Calculated properties

Sc2Cu2Bi (space group P4/mbm), (101) surface, 8.4 Å film / HSE / calculated band gap Eg 0.00 eV
Hf4IrRh3As4 (space group P-43m) / r²SCAN / calculated band gap Eg 0.49 eV
stishovite (SiO₂) (space group #136), (100) surface plane, 4.2-Å-thick slab / revTPSS / calculated band gap Eg 5.01 eV [experimental value: bulk SiO2 (P42/mnm): optical gap = 8.75 eV (single crystal, 290 K, optical absorption threshold)]
ZnZr₂Mg₂, (001) film, ~10 Å thick, indexed on the ordered crystal's axes, outermost Mg replaced by Hg / r²SCAN / calculated band gap Eg 0.00 eV
La₃NTeSe(110) (space group #11), 3.8-Å-thick slab / HSE (remark: doubtful: the gap is so narrow that the bands may be crossed or inverted) / calculated band gap Eg 0.13 eV
CdRbGeAs₂(110) (space group #2), 12.5-Å-thick slab / LDA / calculated band gap Eg 0.81 eV
Co₂Ag₃CuCa₄O₄S₄ (space group #21) / HSE / calculated band gap Eg 0.00 eV
MoTiHf₂N₂(010) (space group #38), 3.7-Å-thick slab / HISS / calculated band gap Eg 0.00 eV
MnGe (space group P6/mmm) / HSE / calculated band gap Eg 0.00 eV [experimental value: MnGe (P213): band gap = 0 eV (a metal, no gap)]
ordered Ga₀.₅Al₀.₅BP₂(010) (space group #8), 8.7-Å-thick slab / r2SCAN+D3(BJ)-ATM / calculated band gap Eg 0.95 eV
Pt₂B, (010) film, roughly 8 angstroms thick / WC / calculated band gap Eg 0.00 eV
Mo₃BaSe₃ (space group #176) / HISS / calculated band gap Eg 0.00 eV
ordered Nb₂Se₀.₂₅S₀.₇₅ (space group #107) / r²SCAN / calculated band gap Eg 0.00 eV
CoSc₂Mg₂(110) (space group #139), 8.8-Å-thick slab / HSE / calculated band gap Eg 0.00 eV
In2HfO5, (001) film, about 11 Å thick (on the ordered crystal's own axes), with Sc for the outermost In / r²SCAN / calculated band gap Eg 3.50 eV
W₂B(101) (space group #140), 3.6-Å-thick slab / r²SCAN / calculated band gap Eg 0.00 eV [experimental value: bulk W2B (I4/mcm): band gap = 0 eV (a metal, no gap)]
SnCa₃Se₄, (110) film, thickness ≈ 12 Å, indexed as {100} in the underlying cubic cell, Zn substituted for the outermost Ca / HSE (remark: doubtful: the k-points may have missed a band edge, or a crossing of bands) / calculated band gap Eg 0.52 eV
Cd2SnSe4 (space group Fmm2) / r2SCANh / calculated band gap Eg 2.11 eV
PuOBr(100) (space group #129), 8.1-Å-thick slab / GGA-PBEsol (remark: doubtful) / calculated band gap Eg 0.00 eV
Ti2Nb2CN3 (space group P4/mmm) / HSE / calculated band gap Eg 0.00 eV
CuRh (space group #141) / HSE12 / calculated band gap Eg 0.00 eV
Ag₂W₃(110) (space group #12), 8.4-Å-thick slab / rMS-RPBEl / calculated band gap Eg 0.00 eV
Ag5Cu (space group P-3m1) / HSE12s / calculated band gap Eg 0.00 eV
ThNI (space group #129) / r2SCAN+D3(BJ) / calculated band gap Eg 3.08 eV
CoFeLa₂O₆(11-20) (space group #148), 8.2-Å-thick slab / HSE12 / calculated band gap Eg 3.01 eV
Al₃CoNb₂(10-10) (space group #194), 4.4-Å-thick slab / r²SCAN / calculated band gap Eg 0.00 eV
Ir₅Ru₄V₄(100) (space group #87), 9.7-Å-thick slab / HSE / calculated band gap Eg 0.00 eV
Zr₂PbBaO₆ (space group #225) / DSH / calculated band gap Eg 5.06 eV
InZnAuSc (space group #216) / HISS+SOC / calculated band gap Eg 0.00 eV
ZnMg₂N₂(100) (space group #12), 4.6-Å-thick slab / HISS / calculated band gap Eg 0.79 eV
Cu₂RhBa, (11-20) film, ~8 Å thick, indexed on the ordered crystal's axes, outermost Cu replaced by Ni / HSE / calculated band gap Eg 0.00 eV
Bi₂In₂CuAg(110) (space group #22), 4.8-Å-thick slab / HSEsol / calculated band gap Eg 0.00 eV